Simulation summary

1. ordered Ba₀.₅Sr₀.₅Te [R3m]: PET-MAD-S 1.6 (machine-learned potential) lowest optical phonon at the zone centre (negative if imaginary) 75.06 cm⁻¹, mean lattice thermal conductivity at 300 K 3.496 W/(m K), lattice thermal conductivity across the c axis at 300 K 3.233 W/(m K), lattice thermal conductivity along the c axis at 300 K 4.023 W/(m K), mean lattice thermal conductivity at 300 K with a single isotope of each element 3.560 W/(m K)
2. Al₃Ta₂ [C2/m], on the lattice of V2Al3: DFT (PBEsol) calculated band gap 0.00 eV
3. Ga₂InBP₄ [R3m]: PET-OMat-S (machine-learned potential) lowest optical phonon at the zone centre (negative if imaginary) 49.28 cm⁻¹
4. TlRb₂AsO₄ [Imm2]: mBEEF (remark: doubtful) hole mass (harmonic mean over directions) 1.629 m_e
5. VPt2 [Cmcm]: r2SCAN meta-GGA electron-phonon coupling constant λ 0.535, electrons' mean free path at 300 K 3.373 nm
6. SnZnTi₆ [Pm3̄]: DFT (PBEsol) density of states within about 0.2 eV of the Fermi level 1.193 states/eV per atom, shear modulus (Hill average) 64.07 GPa, Young's modulus (Hill average) 163.5 GPa, elastic constant C11 220.7 GPa, elastic constant C12 72.29 GPa, elastic constant C44 58.10 GPa
7. SnSeTe [P3̄m1], -1.5% biaxial strain in the (0001) plane: HSE06 hybrid DFT calculated band gap 0.00 eV
8. V₂ZrB₆ [P6/mmm], on the lattice of NbV2B6: r2SCAN meta-GGA mean distance to the nearest neighbour 1.900 Å, mean distance from the Zr site to its 12 nearest neighbours 2.377 Å
9. SnNiLa [P6₃/mmc]: HSE06 hybrid DFT (remark: without LO-TO splitting) top optical phonon 178 cm⁻¹
10. RhHfLiGe [F4̄3m]: LMBJ hole mass (harmonic mean over directions) 0.545 m_e
11. SnPbTe₂ [R3̄m]: DFT-LDA calculated smallest direct gap 0.202 eV
12. ordered InP₀.₆As₀.₄ [Imm2]: DFT-LDA calculated band gap 0.19 eV [experiment: InP0.6As0.4 (alloy, F-43m): band gap 0.93 eV (film, 4 K, photoluminescence)]